Calculated properties

At the HSE06 level, K₄Cr₄Te₇Se [R3m, rhombohedral] shows a calculated least direct gap of 1.01 eV.

At the r²SCAN+rVV10 level, Cu₄AgZn₄Ga [P4/m, tetragonal] shows a density of 8.86 g/cm³, an energy above competing phases of 33 meV/atom, a cohesive energy of 3.02 eV/atom and a states at Fermi level of 0.21 per eV per atom.

At the r2SCAN level, hexagonal Laves phase NbFe₂ shows a largest atomic moment of 2.61 μB, a magnetisation of 1.26 T, a size of the spin polarisation at Fermi level of 44 % and a lead of parallel spins over the best other order of 25 meV per magnetic atom.

According to r²SCAN+U, InVO₃ [Pnma, orthorhombic] has a largest altermagnetic splitting of 0.04 eV, a mean altermagnetic splitting of 0.007 eV and a lead of the best altermagnetic order over the best other of 0.4 meV per magnetic atom.

According to r²SCAN+rVV10, Sc₂Ge₂Te₅ [P2₁/m, monoclinic] has a density of 5.49 g/cm³, an energy above competing phases of 17 meV/atom and a cohesive energy of 4.04 eV/atom.

According to r²SCAN+rVV10, Ga2S3 [Cmc21] has a magnetic moment of 0.00 μB/atom.

At the r²SCAN+rVV10 level, MnSb2Se5 [P21/c] shows a volume of 24.8 Å³/atom.

According to HSE06, Sr₃IrO₅ [C2/c, monoclinic] (remark: the magnetic order is undecided) has a largest atomic moment of 0.51 μB, a magnetisation of 0.03 T and a lead of parallel spins over the best other order of 1 meV per magnetic atom.

According to r2SCAN, Y₃InN₄ [P2/m, monoclinic] has a volume of 14.9 Å³/atom.

At the r2SCAN level, Na₂BeO₂ [P2₁/c, monoclinic] shows a shear modulus of 28 GPa and a Young's modulus of 73 GPa.

According to r2SCAN, HgSc₂S₄ [Fd3̄m, cubic] has a bulk modulus of 76 GPa.

According to r²SCAN+U, V₇WO₁₆ [Cm, monoclinic] has a largest atomic moment of 1.39 μB, a magnetisation of 0.43 T and a lead of parallel spins over the best other order of 8 meV per magnetic atom.

According to r²SCAN+rVV10, Sc₇Zr₃S₁₂ [P3̄, trigonal] has a mean voltage with Li down to 0.05 V of 0.30 V, a capacity for Li down to 0.05 V of 661 mAh/g and a change of volume with Li down to 0.05 V of 86 %.

According to r²SCAN+rVV10, TaSe₃ [P2₁/m, monoclinic] (no spin) has a density of 7.94 g/cm³, a cohesive energy of 4.87 eV/atom and a states at Fermi level of 0.151 per eV per atom.

At the r²SCAN+U level, Fe₃O₄ [Pm, monoclinic] shows a volume of 10.8 Å³/atom. Experiment gives Fe3O4 (Fd-3m) a volume of 10.56 Å³/atom (diffraction).

At the r2SCAN level, In₆IrO₁₂ [R3̄, rhombohedral] shows a net moment per magnetic atom with spins free to turn of 0.00 μB.